According to r²SCAN, CaZrSe2 in R-3m, No. 166 has a V/N of 22.6 Å³/atom.
According to r²SCAN, Sr2BeSi2O7 in P-42_1m, No. 113 has a total magnetic moment per atom of 0.00 Bohr magnetons per atom.
At the r²SCAN level, CoRh(BO3)2 in R-3 shows an E_f of -1.83 eV/atom.
According to r²SCAN+rVV10, PbLu2O2 in I4/mmm, No. 139 has a total magnetic moment per atom of 0.00 Bohr magnetons per atom.
At the r²SCAN level, K2Zn(N3)4 in I-42m shows a V/N of 17.2 Å³/atom.
At the r²SCAN level, Ni3Sn-type ZrNi3 shows a theoretical density of 8.65 g cm⁻³, an energy above the convex hull of competing phases of -32 meV atom⁻¹, a cohesive energy Ec of 5.35 eV/atom and an electronic density of states at the Fermi level N(EF) of 0.33 per eV per atom. In experiments on it, the density is 8.3 g/cm³.
At the r²SCAN level, α-AgSbS2 in C2/c, No. 15 shows an electron effective mass of 0.72 mₑ.
According to r²SCAN, PdVS2 in P6_3/mmc, No. 194 has a fraction of incident solar radiation absorbed by a flat surface of 56 % and a visible light transmission (VLT) at 200 nm film thickness of 0.0 %.
According to r²SCAN+rVV10, TlAuCl4 in C2/c, No. 15 has an εs of 9.0.
According to r²SCAN, Na2PdTeSe in Cmc2_1, No. 36 (remark: without LO-TO splitting) has an ω_max(Γ) of 218 1/cm.
At the r²SCAN level, Sc3Ti2Si3 in P6_3/mcm, No. 193 shows an E_f of -0.79 eV/atom.
According to HSE06, WSI4 in I4, No. 79 has a calculated energy gap of 1.25 eV.
At the r²SCAN level, ordered Hf0.5Ti0.5Cl in R3m, No. 160 shows a calculated energy gap of 0.00 eV.
According to r²SCAN+D4, GaOF in Pna2_1, No. 33 has a V/N of 10.0 Å³/atom.
At the HSE06, of the electrons alone, at long wavelengths level, Cs2KCa2F7 in I4/mmm shows a birefringence Δn of 0.001 and an optical index n of 1.438.
According to r²SCAN+rVV10, KNaBe2F6 in C2/c has a lowest Γ-point optical vibrational wavenumber of 35 1/cm and a frequency of the highest optical mode at the Γ point (LO–TO splitting included) of 1054 1/cm.
According to PBEsol, YRuP in P4/nmm, No. 129 (wavelength: 450, thickness: 10) has a minimum principal-axis plasma energy ħω_p,min of 2.78 eV, a R(450 nm) of 46 %, a plasmonic FOM (−Re ε/Im ε) at 450 nm of 0.07, a CIE 1976 lightness (L*) of 78, a redness (a*) of -3 and a yellowness (b*) of 7.
At the r²SCAN level, Y2SnSbTe2 in P-4m2, No. 115 shows a total magnetic moment per atom of 0.00 Bohr magnetons per atom.
At the r²SCAN+rVV10 level, AgCd2AlSe4 in I-42m, No. 121 shows a calculated energy gap of 1.29 eV.
At the r²SCAN+rVV10 level, Na2Si2Se5 in Cmcm, No. 63 shows a total magnetic moment per atom of 0.00 Bohr magnetons per atom.
At the r²SCAN level, BaIn4P4 in P-3m1 shows a V/N of 27.2 Å³/atom.
At the Boltzmann equation in PET-MAD, on a structure that the potential relaxed and DFT didn't level, Lu2Ge2O7 in Fd-3m (temperature: 300) shows an off-diagonal fraction κOD/κL at 300 K (phonon Boltzmann transport, MLFF) of 11 %, a 4ph share of the total scattering rate of heat-carrying phonons at 300 K (phonon BTE with an ML potential) of 8 % and a κ-weighted median phonon MFP (MLIP, BTE, 300 K) of 46.4 nm.
At the r²SCAN+rVV10 level, Li3MgF2 in R-3m, No. 166 shows a total magnetic moment per atom of 0.00 Bohr magnetons per atom.
According to r²SCAN, ScPO4 in Cmcm has a V/N of 10.6 Å³/atom. Experiment gives ScPO4 (I41/amd) a volume of 10.43 Å³/atom (diffraction).